Simulation summary

compound  space group  case  method  remark  result  experiment
ilmenite-type MgSiO₃  -  -  r2SCAN+U  -  density 3.81 g/cm³; energy above competing phases 109 meV/atom  density = 3.81 g/cm³ (ilmenite)
Ag2 Cr1 F6  P4₂/mnm, #136  -  r2SCAN+U  -  net moment 0.22 μB per atom  -
Rb7NaBaCu  P-3m1  -  DFT (r2SCAN)  -  energy of formation 0.03 eV per atom  -
Cs1 F6 Pd1 Tl1  F4̄3m, #216  -  DFT (r2SCAN)  -  electronic permittivity by r2SCAN 2.67  -
K3Zn(NO3)Cl4  Pnma  -  r2SCAN+rVV10  -  volume 21.4 Å³ per atom  volume = 22.64 Å³/atom (293 K, diffraction)
Li2 O6 Ti3  C2, #5  -  DFT (r2SCAN)  the magnetic order is undecided  net moment 0.00 μB per atom  -
LaCoAl4  Pmma  -  DFT (r2SCAN)  -  bulk modulus 90 GPa  -
F1 O4 P1 Sr2  I4̄2d, #122  -  DFT (r2SCAN)  -  net moment 0.00 μB per atom  -
FeOs2O6  P42/mnm  -  r2SCAN+U  -  volume 10.7 Å³ per atom  -
OsGaAl  Fdd2  -  DFT (PBE)  -  density 11.12 g/cm³; energy above competing phases 26 meV/atom; cohesive energy 5.18 eV/atom  -
BaSi5PN9  Cm  gap: G0W0, wavelength: 589, thickness: 500  r2SCAN with independent particles and G0W0's gap, where absorption reaches 1 per μm  by direct transitions alone, 0.44 eV above the indirect gap  photon energy at which absorption reaches 1 per μm 6.47 eV  -
EuPO3F  P21/m  -  r2SCAN+U, with Eu²⁺ and U = 5 eV  -  position of the lowest empty 4f level by r2SCAN+U 13.3 eV; position of the highest filled 4f level by r2SCAN+U 2.3 eV  -
Cl1 In1 Te1  P2₁/c, #14  -  a fit to the RPA's screening (on r2SCAN's bands)  -  inverse range of the screening 1.17 Å⁻¹  -
Co1 Cs1 Cu1 S2  I4̄m2, #119  -  r2SCAN+rVV10  -  density 4.95 g/cm³; energy above competing phases -19 meV/atom; cohesive energy 3.99 eV/atom  -
La3 O3 Sb1  C2/m, #12  -  r2SCANh  -  net moment 0.00 μB per atom  -
Al1 Mn3  Fm3̄m, #225  -  DFT (r2SCAN)  -  density 5.42 g/cm³; cohesive energy 3.48 eV/atom; states at Fermi level 0.70 per eV per atom  -